Compound, Symmetry, System, Functional, Remark, Result, measured
GeSiO4, P-421m, "(001) surface, 16.7 Å film", DFT-PBEsol, -, surface energy 2.6 J/m2, -
Bi2Sb2SeTe5, -, sheet, DFT-PBEsol, doubtful, ionization energy 5.3 eV, -
Pb2WMoO8 (lead tungsten molybdenum oxide), C2, "indium replacing lead (In_Pb) (site 1 of 2), 1 in 4", AM05, -, computed widest gap near the Fermi level 1.329 eV; computed gap between filled and empty levels 0.181 eV, -
LuGa3 intermetallic, Pm-3m, "(111) surface, 4.8 Å film", DFT-PBEsol, doubtful, work function 3.6 eV, -
(001)-oriented CoNiGeSi surface, P2_1/m, 17.8 Å film, DFT-PBE, -, work function 4.4 eV, -
BN, Cmc21, "neutral B interstitial, under +1% of biaxial strain in the (11-20) plane, 32-atom cell", rSCAN, -, net spin moment of the cell 1 μB; largest spin moment on one atom 0.408 μB, -
FeCoNi intermetallic, I4mm, "(100) surface, 4.9 Å film", DFT-PBEsol, -, mean distance to the nearest neighbour 2.346 Å; distance between the film's outermost nuclei 3.524 Å; shortest distance between two atoms 2.269 Å, -
Ta5Si3, Fmmm, -, DFT-PBEsol, -, density of states within about 0.4 eV of the Fermi level 0.350 states/eV per atom, -
TaAl3 (tantalum trialuminide), -, "(100) film, about 8 Å thick", DFT (LDA), -, work function 4.6 eV, -
ordered Sn1.5Ge1.5H, -, sheet, DFT (LDA), -, density of states within about 0.2 eV of the Fermi level 0.047 states/eV per atom, -
diamond cubic silicon, Fd-3m, -, DFT-PBE, -, volume 21 Å³/atom, volume 20.02 Å³/atom (diffraction)
δ-GaSe, P63mc, "sheet, 2 layers", PBE+D3(BJ), -, ionization energy 5.5 eV, GaSe (phase not stated): ionisation energy 5.4 eV
BiSbTe3, R3m, "sheet, 1 layer", PBE+D3(BJ), -, computed smallest direct gap 1.046 eV, -
CuInTe2 (copper indium telluride), P3m1, -, PET-MAD-S 1.6 (machine-learned potential), -, elastic constant C44 11.81 GPa; Poisson's ratio (Hill average) 0.332; longitudinal speed of sound in a polycrystal 3.383 km/s; transverse speed of sound in a polycrystal 1.698 km/s; elastic Debye temperature 182.0 K, "CuInTe2 (I-42d): longitudinal speed of sound 3.52 km/s (at room temperature, by ultrasonic pulse-echo, on a polycrystal), transverse speed of sound 1.853 km/s (polycrystal, 295 K, ultrasonic pulse-echo); CuInTe2 (chalcopyrite, I-42d): Debye temperature 195 K; CuInTe2 (I-42d): Poisson's ratio 0.313"
(11-20)-oriented Al2NP surface, P3m1, 7.0 Å film, DFT-PBE, -, surface energy 0.3 J/m2, -
ordered Mg0.8Zn0.2O, C2/m, "arsenic replacing oxygen (As_O) (next to 5 Mg and 1 Zn), 1 in 15", DFT-PBE, doubtful: it includes the strain energy of another functional's geometry, substitution energy 8.8 eV, -